Calculated properties

crystal  symmetry  system  experiment  method  volume per atom [Å^3/atom]
In3Al3N2As4  P3m1  -  -  MACE-MPA-0 (machine-learned potential)  21.7
ScTiP2  R-3m  at p = 5 GPa  -  BEEF-vdW  16.3
SrZnAsH  P3m1  -  -  MACE-MPA-0+D3(BJ) (machine-learned potential)  17.9
BiSAt  P21/m  uniaxial [100] strain of +4.5%  -  rVV10  37.4
Au3Al  Immm  -  -  PET-OMat-S (machine-learned potential)  17.2
NbWMo  P3m1  -  -  DFT-PBEsol  16.1
WMo2Al  P42/mmc  -  -  EAM (force field)  16.5
TaNbCuAl3  R3m  -  -  PET-MAD-S 1.6 (machine-learned potential)  14.9
Cd3AlB8  P6/mmm  -  -  DFT-PBEsol  10.3
Sr2P  Pnnm  -  -  DFT-PBEsol  37.7
Ba2Sr2CaO5  Cm  -  -  r²SCAN+D3(BJ)  17.9
LaBiTiAlO6  R3  -  -  DFT-PBEsol  11.4
Ag3AuSe2  R-3c  -  Ag3AuSe2 (I4132): volume 20.62 Å³/atom (diffraction)  MS-B86bl  21.8
SnGeSe4  C2/m  -  -  HSE06+D3(BJ)  23.0
Ba2ScBiO6  R-3  (0001) plane strained biaxially by -2%  -  SevenNet-0 (machine-learned potential)  14.9
MgCu2GeTe2Se2  Fmm2  -  -  AM05  25.9
Na2Te  Fm-3m  -  volume 32.60 Å³/atom (diffraction)  PET-OMat-S (machine-learned potential)  32.9
Ti3InAl2  P4/mmm  -  -  DFT-r2SCAN  17.0
HfNbC2  R-3m  (11-20) plane strained biaxially by +3%  -  PET-OMat-S (machine-learned potential)  12.4
SrCu2Te2  I4/mmm  -  -  DFT-PBEsol  23.5
BaIn2TeSe3  C2  (100) plane strained biaxially by -3%  -  rev-vdW-DF2  32.4
KNO2  Cm  -  volume 18.41 Å³/atom (diffraction)  PBEsol+D3(BJ)  17.6
CaHfSb2  R3m  -  -  DFT-HSE06  28.4
CoInSb  F-43m  -  -  DFT (LDA)  18.5
AuCuInGaTe3Se  P1  -  -  DFT-HSE06  28.9
SrRuIrS6  P312  -  -  DFT-PBEsol  19.2
AuPt2Zn  I-4m2  (001) plane strained biaxially by -2%  -  DFT-r2SCAN  15.3
Ta2CSeTe  Cm  -  -  rVV10  19.0
Ca4GeS5  I4  -  -  DFT-HSE06  22.8
Be2Mg2Se3Te  R3m  -  -  DFT (LDA)  22.2
Y2NBi  P4/nmm  (110) plane strained biaxially by +2%  -  DFT-r2SCAN  24.2
ZrSnPt3Se10  P3m1  at 3 GPa  -  HSE06+D3(BJ)  20.1